crystal & symmetry & system & theory & remark & result & expt. \\
\hline
indium scandium nitride (InScN2) & P4/mmm & - & HSE03 & - & calculated direct gap E_g,dir 1.876 eV & - \\
GaAs & Pa-3 & on the lattice of InAs & PET-OMat-S+D3(BJ) (machine-learned potential) & - & incompressibility 20 GPa & unstrained GaAs (zincblende, F-43m): bulk modulus 75.5 GPa (300 K) \\
Al2GaP2Sb & Imm2 & constrained to the GaAl2P2As lattice & PET-OMat-S (machine-learned potential) & - & isotropic shear modulus μ (Hill approximation) 35.35 GPa; VRH-averaged elastic modulus E 94.20 GPa & - \\
NbBiS2Se2 & - & two-dimensional crystal, in-plane ε_xx = ε_yy = +4.5% & PBEsol & doubtful & CBM depth below vacuum 5.06 eV & - \\
InS (indium monosulfide) & - & two-dimensional crystal, in-plane ε_xx = ε_yy = +0.75% & PBEsol & - & CBM depth below vacuum 4.57 eV & - \\
BiBO3 (bismuth orthoborate) & Pnma & pressure: 3 GPa & PBE+U & - & average volume per atom 12.0 A^3/atom & BiBO3 (P21/c) at ambient pressure: volume 13.07 Å³/atom (diffraction) \\
SrCd2Sb2 & P-3m1 & +2.25% biaxial strain in the (10-10) plane, other dimensions held & PBE & - & electronic DOS in a window of about ±0.2 eV centered on the Fermi energy 0.033 states/eV per atom; strain-induced change in total energy 7.250 meV atom⁻¹; mean in-plane stress (negative in compression) 1.743 GPa & - \\
barium calcium ruthenium oxide (BaCaRuO4) & I4mm & - & MACE-MPA-0 (machine-learned potential) & - & average volume per atom 14.4 A^3/atom & - \\
Ce-Pd-Ga compound CePdGa6 & P4/mmm & biaxial ε_∥ = -1%, (100) plane & r2SCAN & - & strain-induced change in total energy 1.863 meV atom⁻¹; mean in-plane stress (negative in compression) -1.429 GPa & - \\
gallium aluminum sulfide (GaAl3S6) & R3 & - & PET-OMat-S (machine-learned potential) & - & stiffness matrix element C44 36.00 GPa; Poisson's ratio (Hill) 0.294; longitudinal acoustic velocity (polycrystalline average) 6.875 km/s; transverse elastic wave velocity in the polycrystal 3.715 km/s; Debye temperature from elastic constants 472.5 K & - \\
Th-Au compound ThAu & Cmcm & biaxial ε_∥ = -3%, (001) plane & r2SCAN & - & calculated E_gap 0.00 eV & - \\
SnF2 (stannous fluoride) & P4_12_12 & biaxial ε_∥ = +2%, (110) plane & PBE & without LO-TO splitting & top zone-centre optical mode 420 1/cm & - \\